At the r2SCAN level, tetragonal Fe3AlSi2 (P4/mmm) shows a plasma energy of 4.9 eV, a root mean square Fermi speed of 0.41 ×10⁶ m/s, a coupling weighted logarithmic mean phonon energy of 32 meV, a coupling weighted root mean square phonon energy of 35 meV, a lambda times mean square phonon energy of 250 meV² and a phonon energy below which half of lambda lies of 32 meV.

According to r2SCAN, hexagonal Hf3Rh2In3 (P-62m) has a plasma energy (a) of 2.5 eV and a plasma energy (c) of 5.2 eV.

According to r2SCAN, ThCr2Si2-type YIr2Si2 has a plasma energy of 4.5 eV, a root mean square Fermi speed of 0.56 ×10⁶ m/s, a coupling weighted logarithmic mean phonon energy of 21 meV, a coupling weighted root mean square phonon energy of 30 meV, a lambda times mean square phonon energy of 300 meV² and a phonon energy below which half of lambda lies of 17 meV.

At the PBEsol level, tetragonal CrCoPt2 (P4/mmm) shows a plasma energy (carriers by spin, majority) of 5.2 eV, a states at Fermi level (carriers by spin, majority) of 0.89 per eV per atom, an electron phonon coupling lambda (carriers by spin, majority) of 0.41, a transport electron phonon coupling (carriers by spin, majority) of 0.47, a plasma energy (carriers by spin, minority) of 2.1 eV and a states at Fermi level (carriers by spin, minority) of 0.045 per eV per atom.

According to r2SCAN, orthorhombic ThSi (Pnma) has a plasma energy of 2.8 eV, a root mean square Fermi speed of 0.38 ×10⁶ m/s, a states of both spins at Fermi level of 0.52 per eV per atom, an electron phonon coupling lambda of 0.48, a transport electron phonon coupling of 0.45 and a phonon energy below which half of the transport coupling lies of 12 meV.

At the r2SCAN level, hexagonal MgRhB (P6_222) shows a plasma energy of 2.1 eV, a root mean square Fermi speed of 0.30 ×10⁶ m/s, a states of both spins at Fermi level of 0.23 per eV per atom, an electron phonon coupling lambda of 0.58, a transport electron phonon coupling of 0.54 and a phonon energy below which half of the transport coupling lies of 17 meV.

At the PBEsol level, tetragonal MnRh4 (I4/m) shows a plasma energy (carriers by spin, each) of 3.3 eV, a states at Fermi level (carriers by spin, each) of 0.60 per eV per atom, an electron phonon coupling lambda (carriers by spin, each) of 0.45 and a transport electron phonon coupling (carriers by spin, each) of 0.45.

At the PBEsol+SOC level, half-Heusler LiInSn shows a plasma energy of 2.0 eV, a root mean square Fermi speed of 0.76 ×10⁶ m/s, a coupling weighted logarithmic mean phonon energy of 9.1 meV, a coupling weighted root mean square phonon energy of 16 meV, a lambda times mean square phonon energy of 19 meV² and a phonon energy below which half of lambda lies of 11 meV.

At the r2SCAN level, tetragonal Zr2Si (I4/mcm) shows a plasma energy of 3.5 eV, a root mean square Fermi speed of 0.46 ×10⁶ m/s, a states of both spins at Fermi level of 0.43 per eV per atom, an electron phonon coupling lambda of 0.23, a transport electron phonon coupling of 0.24 and a phonon energy below which half of the transport coupling lies of 21 meV.

At the r2SCAN level, LiYCu2P2 (P-3m1) shows a plasma energy of 1.8 eV, a root mean square Fermi speed of 0.61 ×10⁶ m/s, a coupling weighted logarithmic mean phonon energy of 16 meV, a coupling weighted root mean square phonon energy of 23 meV, a lambda times mean square phonon energy of 59 meV² and a phonon energy below which half of lambda lies of 17 meV.

At the PBEsol+SOC level, LuZnSn2 (P4/nmm) shows a plasma energy of 5.2 eV, a root mean square Fermi speed of 0.74 ×10⁶ m/s, a coupling weighted logarithmic mean phonon energy of 8.1 meV, a coupling weighted root mean square phonon energy of 11 meV, a lambda times mean square phonon energy of 73 meV² and a phonon energy below which half of lambda lies of 9.5 meV.

According to r2SCAN, Mg6Al7 (R-3m) has a plasma energy of 6.5 eV, a root mean square Fermi speed of 0.94 ×10⁶ m/s, a states of both spins at Fermi level of 0.36 per eV per atom, an electron phonon coupling lambda of 0.39, a transport electron phonon coupling of 0.37 and a phonon energy below which half of the transport coupling lies of 23 meV.

According to PBEsol+SOC, cubic Pd3Bi2S2 (I2_13) has a plasma energy of 2.7 eV, a root mean square Fermi speed of 0.46 ×10⁶ m/s, a states of both spins at Fermi level of 0.27 per eV per atom, an electron phonon coupling lambda of 0.40, a transport electron phonon coupling of 0.40 and a phonon energy below which half of the transport coupling lies of 7.5 meV.

According to r2SCAN, CaRh2 (Fd-3m) has a plasma energy of 4.8 eV, a root mean square Fermi speed of 0.36 ×10⁶ m/s, a states of both spins at Fermi level of 1.21 per eV per atom, an electron phonon coupling lambda of 1.76, a transport electron phonon coupling of 1.64 and a phonon energy below which half of the transport coupling lies of 11 meV. In the lab, it shows an electron–phonon coupling constant of 0.63 (polycrystal, by McMillan's formula, McMillan equation).

According to PBEsol+SOC, rhombohedral Ca2IrSi (R3m) has a plasma energy of 3.9 eV, a root mean square Fermi speed of 0.44 ×10⁶ m/s, a states of both spins at Fermi level of 0.82 per eV per atom, an electron phonon coupling lambda of 0.60, a transport electron phonon coupling of 0.66 and a phonon energy below which half of the transport coupling lies of 7.6 meV.

At the r2SCAN level, Mn5Si3-type Zr5Si3 (P6_3/mcm) shows a plasma energy of 2.8 eV, a root mean square Fermi speed of 0.41 ×10⁶ m/s, a states of both spins at Fermi level of 0.35 per eV per atom, an electron phonon coupling lambda of 0.26, a transport electron phonon coupling of 0.27 and a phonon energy below which half of the transport coupling lies of 19 meV.

According to r2SCAN, A7 P (R-3m) has a plasma energy (a) of 3.4 eV and a plasma energy (c) of 2.7 eV.

According to PBEsol+SOC, tetragonal ordered Hf0.5Zr0.5C (P4/mmm) has a plasma energy (a) of 3.1 eV and a plasma energy (c) of 3.1 eV.

At the r2SCAN level, Hf3C2N (Immm) shows a plasma energy of 5.8 eV, a root mean square Fermi speed of 0.95 ×10⁶ m/s, a states of both spins at Fermi level of 0.18 per eV per atom, an electron phonon coupling lambda of 0.36, a transport electron phonon coupling of 0.43 and a phonon energy below which half of the transport coupling lies of 26 meV.

At the r2SCAN level, tetragonal MoNi4 (I4/m) shows a plasma energy of 3.3 eV, a root mean square Fermi speed of 0.20 ×10⁶ m/s, a states of both spins at Fermi level of 1.19 per eV per atom, an electron phonon coupling lambda of 0.31, a transport electron phonon coupling of 0.35 and a phonon energy below which half of the transport coupling lies of 23 meV.

According to PBEsol+SOC, orthorhombic LiLaSn2 (Cmcm) has a plasma energy of 2.9 eV, a root mean square Fermi speed of 0.52 ×10⁶ m/s, a states of both spins at Fermi level of 0.29 per eV per atom, an electron phonon coupling lambda of 0.38, a transport electron phonon coupling of 0.37 and a phonon energy below which half of the transport coupling lies of 9.0 meV.

At the PBEsol+SOC level, hexagonal LaPdHg (P-62m) shows a plasma energy of 3.2 eV, a root mean square Fermi speed of 0.36 ×10⁶ m/s, a states of both spins at Fermi level of 0.71 per eV per atom, an electron phonon coupling lambda of 0.46, a transport electron phonon coupling of 0.46 and a phonon energy below which half of the transport coupling lies of 9.6 meV.

According to r2SCAN, rhombohedral TmAu3Al7 (R-3c) has a plasma energy of 3.6 eV, a root mean square Fermi speed of 0.69 ×10⁶ m/s, a states of both spins at Fermi level of 0.19 per eV per atom, an electron phonon coupling lambda of 0.22, a transport electron phonon coupling of 0.22 and a phonon energy below which half of the transport coupling lies of 18 meV.

At the r2SCAN level, beta-ZrSi (Cmcm) shows a plasma energy of 3.7 eV, a root mean square Fermi speed of 0.61 ×10⁶ m/s, a states of both spins at Fermi level of 0.24 per eV per atom, an electron phonon coupling lambda of 0.17, a transport electron phonon coupling of 0.17 and a phonon energy below which half of the transport coupling lies of 23 meV.

According to r2SCAN, V2C (P-3m1) has a plasma energy (a) of 2.7 eV and a plasma energy (c) of 2.9 eV.

According to r2SCAN, cubic ScZrAl4 (F-43m) has a plasma energy of 2.8 eV, a root mean square Fermi speed of 0.41 ×10⁶ m/s, a coupling weighted logarithmic mean phonon energy of 26 meV, a coupling weighted root mean square phonon energy of 28 meV, a lambda times mean square phonon energy of 89 meV² and a phonon energy below which half of lambda lies of 25 meV.

According to PBEsol, tetragonal Fe8Al (I4/mmm) has a plasma energy (carriers by spin, majority) of 3.6 eV, a states at Fermi level (carriers by spin, majority) of 0.59 per eV per atom, an electron phonon coupling lambda (carriers by spin, majority) of 0.28, a transport electron phonon coupling (carriers by spin, majority) of 0.30, a plasma energy (carriers by spin, minority) of 1.5 eV and a states at Fermi level (carriers by spin, minority) of 0.18 per eV per atom.

According to r2SCAN, hexagonal LiCaSn (P-6m2) has a plasma energy of 2.5 eV, a root mean square Fermi speed of 0.44 ×10⁶ m/s, a states of both spins at Fermi level of 0.32 per eV per atom, an electron phonon coupling lambda of 0.28, a transport electron phonon coupling of 0.30 and a phonon energy below which half of the transport coupling lies of 12 meV.

According to r2SCAN, rhombohedral Ta2Nb3Mo2 (R-3m) has a plasma energy of 6.5 eV, a root mean square Fermi speed of 0.54 ×10⁶ m/s, a coupling weighted logarithmic mean phonon energy of 16 meV, a coupling weighted root mean square phonon energy of 19 meV, a lambda times mean square phonon energy of 250 meV² and a phonon energy below which half of lambda lies of 18 meV.

According to r2SCAN, SrPdSi3 (I4mm) has a plasma energy of 5.3 eV, a root mean square Fermi speed of 0.79 ×10⁶ m/s, a coupling weighted logarithmic mean phonon energy of 20 meV, a coupling weighted root mean square phonon energy of 25 meV, a lambda times mean square phonon energy of 350 meV² and a phonon energy below which half of lambda lies of 19 meV.

At the r2SCAN level, cubic BaPtGe (P2_13) shows a plasma energy of 2.4 eV, a root mean square Fermi speed of 0.54 ×10⁶ m/s, a coupling weighted logarithmic mean phonon energy of 11 meV, a coupling weighted root mean square phonon energy of 15 meV, a lambda times mean square phonon energy of 42 meV² and a phonon energy below which half of lambda lies of 12 meV.

According to r2SCAN, monoclinic ordered NiGe0.5Si0.5 (P2_1/m) has a plasma energy of 5.3 eV, a root mean square Fermi speed of 0.71 ×10⁶ m/s, a coupling weighted logarithmic mean phonon energy of 20 meV, a coupling weighted root mean square phonon energy of 25 meV, a lambda times mean square phonon energy of 140 meV² and a phonon energy below which half of lambda lies of 20 meV.